formula  space group  case  lab value  theory  remark  result
PbZnB2O6(11-4) surface  P2/c, #13  -  -  HSE06, as a correction to r2SCAN+rVV10  about 0.4 eV less on a face of like energy  IP_HSE06 8.37 eV; hybrid-functional (HSE06) electron affinity at the most stable facet 5.68 eV
InZn2LiTe4  Pmn21, #31  -  -  HSE06  -  calculated VBM–CBM gap 2.21 eV
Ni2Mg3CaH8  P21, #4  -  -  r2SCAN  -  calculated smallest valence-to-conduction band separation at the same k-point 1.80 eV
orthorhombic perovskite NiSmO3  -  -  volume 10.96 Å³/atom (diffraction)  r2SCAN+U  -  average volume per atom 10.9 Å³ per atom
Pm2Mo3O12  C2/c  -  -  HSE06  4f levels left out  calculated smallest valence-to-conduction band separation at the same k-point 5.08 eV
beta-Li3BN2  -  neutral B vacancy (VB)  -  r2SCAN  -  total magnetic moment change ΔM upon vacancy formation 1 μ_B
GaScSiO5(010) surface  Pnma, #62  -  -  r2SCAN  -  IP 7.81 eV
MgCdZn3O5  P21/c  -  -  HSE06  -  calculated VBM–CBM gap 2.60 eV
VSbO5  C2/c, #15  -  -  r2SCAN+rVV10  -  total magnetic moment per atom 0.00 μ_B/atom
ErCu4Au  F-43m  -  -  r2SCAN  4f moments left out  total magnetic moment per atom 0.00 μ_B/atom
PaGaO4  I41/a, #88  -  -  HSE06  -  total magnetic moment per atom 0.00 μ_B/atom
Cu6Zn7Al4Se16  I-43m  -  -  HSE06  -  calculated smallest valence-to-conduction band separation at the same k-point 1.67 eV
BiSr2  I-42d, #122  -  -  r2SCAN  -  bulk modulus K 23 GPa
wurtzite BeTe  P63mc, #186  interstitial H atom (H_i)  -  the study of a defect in DD-RSH-CAM (with r2SCAN's lattice and size correction)  -  DD-RSH-CAM donor ionization energy 2.34 eV; defect acceptor level above the VBM (DD-RSH-CAM) 0.81 eV; DD-RSH-CAM depth of the defect's deepest level from the nearer band edge 0.81 eV; DD-RSH-CAM formation energy of H_i⁺ at the VBM referenced to H2 gas 1.58 eV
Li2Cu2SiTe3Se  Cm  -  -  r2SCAN  -  modulus of rigidity (G) 24 GPa; E 61 GPa
PdTa7Te  P4/nmm, #129  -  -  rev-vdW-DF2  -  total magnetic moment per atom 0.00 μ_B/atom